{"compound": "thorianite (thorium dioxide)", "system": "at 12 GPa", "method": "DD-RSH-CAM", "calculated band-gap energy [eV]": 7.26, "experiment": "ThO2 (fluorite (cubic), Fm-3m) at ambient pressure: band gap 5.4 eV (single crystal, spectroscopic ellipsometry)"}
{"compound": "RhGa", "space_group": "Pm-3m", "system": "on the lattice of CoGa", "method": "PBEsol+DMFT", "calculated band-gap energy [eV]": 0.00}
{"compound": "BaMnWO6", "space_group": "P312", "method": "HSE", "a-axis lattice constant [Å]": 5.098, "unit-cell edge length c [Å]": 5.741, "mass density [g/cm³]": 6.066, "avg. NN distance rNN [Å]": 1.984, "minimum first-shell coordination distance d_min of Ba [Å]": 2.691, "largest Ba–ligand distance in the first coordination shell [Å]": 2.691}
{"compound": "YCuIn", "space_group": "P63/mmc", "method": "GGA-PBEsol", "C33 [GPa]": 91.44, "C44 [GPa]": 48.54, "direction-averaged Drude plasma frequency [eV]": 5.139, "ab-plane unscreened plasma frequency [eV]": 4.362, "intraband plasma frequency ωp (E ∥ c) [eV]": 6.418, "orientation-averaged ρλ product [10⁻¹⁶ Ω m²]": 11.53}
{"compound": "Sr4Zn", "space_group": "Pm-3m", "method": "PET-OMat-S (machine-learned potential)", "atomic volume [Å³/atom]": 49.3}
{"compound": "Sr3Ga2O6", "space_group": "I4/mmm", "method": "GW (G₀W₀@r²SCAN)", "calculated band-gap energy [eV]": 2.91}
{"compound": "YTiInGa", "space_group": "F-43m", "method": "SOGGA", "remark": "not the ground state", "magnetic moment [μ_B/atom]": 0.24}
{"compound": "InGaSTe2", "space_group": "Cc", "system": "-0.5% biaxial strain in the (001) plane", "method": "r²SCAN", "remark": "without LO-TO splitting", "highest optical phonon frequency at Γ [cm-1]": 370}
{"compound": "Sn3Ge2C", "space_group": "I-4m2", "method": "LDA", "density of states within about 0.2 eV of the Fermi energy [states/eV per atom]": 0.160}
{"compound": "Zr4ZnSn", "space_group": "I422", "method": "r²SCAN", "mass density [g/cm³]": 7.035, "avg. NN distance rNN [Å]": 2.861, "a-axis lattice constant [Å]": 6.853, "unit-cell edge length c [Å]": 5.518, "Zn-site bond length averaged over the 10 nearest neighbours [Å]": 2.913}
{"compound": "SrMgTe2", "space_group": "R-3m", "method": "HSE", "conduction-band effective mass [mₑ]": 0.32}
{"compound": "Heusler GdPd2In", "system": "+1% biaxial strain in the (001) plane", "method": "PET-OMat-S (machine-learned potential)", "ΔE vs. the undeformed cell [meV atom⁻¹]": 1.013, "mean in-plane stress (negative in compression) [GPa]": 0.802}